With DSH, we obtain for PbCd4S5 in Imm2 a computed smallest direct gap of 2.954 eV.

With TASK, we obtain for tetragonal BeZnTe2 in I-42d, #122 a computed smallest direct gap of 3.074 eV.

With DFT (PBEsol), we obtain for orthorhombic Li3NbS2Se2 in Cmm2, #35 (biaxial ε_∥ = -1.6%, (100) plane) a computed smallest direct gap of 2.741 eV.

With DD-PBE0, we obtain for orthorhombic SnBrI in Pnma, #62 a computed smallest direct gap of 3.201 eV.

Calculations on Rb2Ag2TiSe4 in C222 with hybrid DFT (HSE06) yield a computed smallest direct gap of 2.597 eV and a 50th-percentile optical transition energy of 6.049 eV.

Calculations on monoclinic In2AlTeSe2 in Cm, #8 with DD-RSH-CAM yield a computed smallest direct gap of 1.766 eV.

Calculations on rhombohedral In2O3 (+2.25% [1-100]/[11-20] shear strain) with hybrid DFT (HSE06) yield a computed smallest direct gap of 2.737 eV, a strain energy of 1.479 meV/atom and a shearing stress of 1.643 GPa. When unstrained In2O3 (cubic bixbyite, Ia-3) is measured, the band gap is 2.7 eV (single crystal, photoemission).

Calculations on YAu3O6 in P-1 (on the lattice of ScAu3O6) with hybrid DFT (HSE06) yield a computed smallest direct gap of 2.835 eV.

Calculations on rhombohedral MgZn3Se3Te in R3m, #160 with hybrid DFT (HSE06) yield a computed smallest direct gap of 1.669 eV.

Calculations on Li4LuSc3Te8 in C2/m with hybrid DFT (HSE06) yield a computed smallest direct gap of 1.264 eV and a directional harmonic mean hole mass ⟨1/m_h*⟩⁻¹ of 0.261 mₑ.

With hybrid DFT (HSE06), we obtain for triclinic C19Cr2Fe3O19Sb2 in P-1, #2 (uniaxial strain ε = -2% along [010]) a computed smallest direct gap of 2.811 eV.

Calculations on triclinic C18H12Br4 in P-1, #2 (under biaxial strain of +2.4% in the (001) plane, other dimensions fixed) with GLLB-SC yield a computed smallest direct gap of 2.418 eV.